Calculated properties

## tetragonal EuSi(PO4)2 (space group P-4)
DFT (r2SCAN) results
computed band gap: 1.1 eV

## Ba3In2O5Cl2 (space group I4/mmm), start: r²SCAN
GW (G0W0 from r2SCAN) results
computed band gap: 3.4 eV

## wurtzite ZnTe (space group P6_3mc)
HSE06 with spin-orbit coupling results
computed band gap: 2.0 eV
measured: ZnTe (P63mc): band gap 2.3 eV (nanostructure, micro-photoluminescence of single nanowires at room temperature)

## rhombohedral Mg2NbO3(BO3) (space group R3)
r2SCANh results
computed band gap: 5.8 eV

## triclinic Cu2SnBr6 (space group P-1)
hybrid DFT (HSE06) results
computed band gap: 1.2 eV

## monoclinic RbNa2AuS2 (space group C2/m)
hybrid DFT (HSE06) results
computed band gap: 3.2 eV

## hexagonal NaAgSe (space group P6_3mc)
DFT (r2SCAN) results
computed band gap: 0.3 eV

## monoclinic AlRuO4 (space group C2/m)
hybrid DFT (HSE06) results
computed band gap: 1.4 eV